DFT results

With optB88-vdW, we obtain for AuCuGa2Te4 (space group I-42m) an E_form of -0.19 eV/atom.
Calculations on orthorhombic AlTiZnGa (space group Pmmm) with r2SCAN+D3(BJ)-ATM yield a calculated electronic band gap of 0.00 eV.
Calculations on monoclinic Sr₄ZnCdBi₄ (space group Cm) with HSE06 yield a calculated density of 6.472 g/cm3, an average nearest-neighbor distance of 3.094 Å, an a of 18.06 Å, a lattice parameter b of 4.835 Å, a c lattice constant of 8.020 Å and a β (conventional cell) of 90.98 deg.
With r2SCAN, we obtain for orthorhombic Ir₂CuZn₄ (space group Cmmm) (keeping the Ir₂AuZn₄ lattice) an electronic density of states near the Fermi level (within about 0.2 eV) of 0.256 states/eV per atom.
With RPA@r2SCAN, we obtain for tetragonal SiO₂ (space group I-42d) an E_form of -3.04 eV/atom. Measurements on SiO2 (P3121) find a formation enthalpy of -910.9 kJ/mol (298 K, Kubaschewski thermochemical tables).
Calculations on rhombohedral Y₂Sc₂InN₅ (space group R3m) with r2SCAN+D3(BJ) yield an orientationally averaged effective hole mass (harmonic average) of 0.432 mₑ.
Calculations on cubic MgPtAs (space group F-43m) with HSE06 yield an elastic tensor component C44 of 36.66 GPa, a Poisson's ratio from the Hill-averaged bulk and shear moduli of 0.370, a polycrystalline longitudinal sound velocity of 4.176 km s⁻¹, a speed of sound (shear waves, polycrystal) of 1.897 km s⁻¹ and a θD^el of 240.9 K.
Calculations on Mg2ZnO3 (space group Cc) with PET-OMat-S (machine-learned potential) yield a V/N of 12.3 Å3/atom.
Calculations on α-SnS (space group Pnma) (-3.6% equibiaxial strain in (010)) with MS-B86bl yield a calculated minimum vertical band gap of 1.047 eV. In the lab, unstrained SnS (orthorhombic, Pnma) shows a smallest direct gap of 1.3 eV (bulk).
With PBEsol, we obtain for rhombohedral Al₅P₃Sb₂ (space group R3m) ((10-10)-plane biaxial strain: -4.5%, cell clamped out of plane) (remark: without LO-TO splitting) an ω_max(Γ) of 479 cm-1.
With PBEsol, we obtain for tetragonal Th₄N₄BrCl₃ (space group I4mm) an E_form of -2.18 eV/atom.
Calculations on tetragonal NbNi₄Al₅ (space group P4/mmm) with PBEsol yield a bulk modulus B of 169 GPa.
With PET-OMAD-S (machine-learned potential), we obtain for rhombohedral CsKS (space group R-3m) (remark: without LO-TO splitting) an ω_max(Γ) of 177 cm-1.
Calculations on cubic Fe₃Se₄ (space group Fd-3m) with PBEsol (remark: not the ground state; without LO-TO splitting) yield an ω_max(Γ) of 300 cm-1.
Calculations on B1 ZrC (+1.5% equibiaxial strain in (110)) with MS2 yield a V/N of 13.2 Å3/atom. Experimentally, unstrained ZrC (Fm-3m) has a volume of 12.98 Å³/atom (298 K, diffraction).
Calculations on tetragonal YMn₂Si₂ (space group I4/mmm) (keeping the ScMn₂Si₂ lattice) with HSE06 yield a calculated electronic band gap of 0.00 eV.